Computed values

Calculations on Hf₂ZrN (Cmmm) with DFT-r2SCAN yield a bulk modulus B0 of 143 GPa. With DFT-r2SCAN, we obtain for Ba2Ga3Sn (P3m1) a bulk modulus B0 of 41 GPa. With Boltzmann equation in r²SCAN, we obtain for Tb₂CTe (R-3m) (temperature: 300) an average phonon broadening relative to mode frequency at room temperature from the BTE with the r2SCAN functional of 2.50 % and a relative coherence contribution to the lattice thermal conductivity at room temperature (BTE, r2SCAN) of 2.00 %. Calculations on Ba₃MgSi₈ (R32) with r²SCAN, with independent particles yield a k (film, λ = 193 nm) of 2.15 and a n_film(193 nm) of 0.87. With Boltzmann equation in r²SCAN, we obtain for Mg2VO3 (P-3m1) (remark: without scattering by spins) a ratio of maximum to minimum directional lattice thermal conductivity at room temperature from the Boltzmann transport equation with the r2SCAN functional of 1.44, a r2SCAN phonon thermal conductivity κph in the direction of poorest heat conduction at room temperature of 22.33 W/m-K and a κl,avg (300 K, phonon BTE, r2SCAN) of 28.94 W/m-K. Calculations on the YPd₅Al₂ (1 1 6) surface (I4/mmm) with DFT-r2SCAN yield a work function Φ of 4.15 eV. Calculations on InO (I4/mmm) with DFT-HSE06 yield a computed bandgap energy of 1.64 eV. Calculations on Hf₃Sn (I4/mmm) with DFT-r2SCAN yield a spin polarization P of the electric current (P < 0 for minority spin) of 0.00 %, a minimum plasma frequency over all directions of 3.48 eV, a free-carrier plasma frequency along the direction where it is highest of 4.14 eV, a ρ0λ of 16.4 10⁻¹⁶ Ω m², a best-axis resistivity scaling figure of merit ρ0 × λ of 15.6 10⁻¹⁶ Ω m² and a worst-axis ρλ product of 18.3 10⁻¹⁶ Ω m². With r²SCAN+U, at 300 K with vibrations, we obtain for Ba₃NiTa₂O₉ (P-3m1) a V(300 K) from r2SCAN+U including phonons of 13.76 Å³ per atom. In the lab, it shows a volume of 13.53 Å³/atom (diffraction). With DFT-r2SCAN, we obtain for CuTiPS₅ (P-1) a bulk modulus B0 of 16 GPa. Calculations on PbGeO₃ (R-3) with r²SCAN+rVV10 yield a bulk modulus B0 of 48 GPa. Measurements on PbGeO3 (Pm-3m) find a bulk modulus of 196 GPa (powder, Birch-Murnaghan fit to diamond-anvil-cell P-V data). With r²SCAN+D4, we obtain for SiSeS (P2₁/c) an a-axis lattice thermal conductivity at room temperature (r2SCAN, phonon BTE) of 1.17 W/m-K, a b-axis lattice thermal conductivity at room temperature from the Boltzmann transport equation with r2SCAN of 2.96 W/m-K, a lattice thermal conductivity κL in the c direction at room temperature from the phonon BTE with the r2SCAN functional of 5.98 W/m-K, a relative weight of four-phonon processes in the scattering of heat-conducting phonons at room temperature (r2SCAN Boltzmann transport) of 15.0 %, a r2SCAN BTE mean free path Λ50 at 50% thermal conductivity accumulation at room temperature of 21.2 nm and a mean κ_lat at room temperature with no phonon–isotope scattering (r2SCAN phonon BTE) of 3.32 W/m-K.